MnPdSb4 [P2/m], spins parallel / DFT (PBEsol) / density of states N(E) averaged over approximately E_F ± 0.4 eV: 0.475 states/eV per atom / spin polarization near the Fermi level: -29.69 % / largest single-site spin moment (m_max): 1.506 μ_B
FeAu₂In [Pmmm, orthorhombic], ε_[100] = -1.5%, uniaxial / DFT (PBEsol) / density of states N(E) averaged over approximately E_F ± 0.4 eV: 0.704 states/eV per atom / largest single-site spin moment (m_max): 2.662 μ_B / strain energy per atom: 0.987 meV atom⁻¹ / tension-positive uniaxial stress: -1.179 GPa
RhIn3 [P42/mnm], at 2 GPa / r2SCAN meta-GGA / density of states N(E) averaged over approximately E_F ± 0.4 eV: 0.285 states/eV per atom
Fe₂AlB₂ MAB phase, ferromagnetic alignment / DFT-LDA / density of states N(E) averaged over approximately E_F ± 0.4 eV: 0.595 states/eV per atom / spin polarization near the Fermi level: -7.23 % / largest single-site spin moment (m_max): 1.044 μ_B; vs observed: Fe2AlB2 (Cmmm): ordered moment 1.19 μB (powder, for Fe, 2 K, saturation magnetization per Fe atom)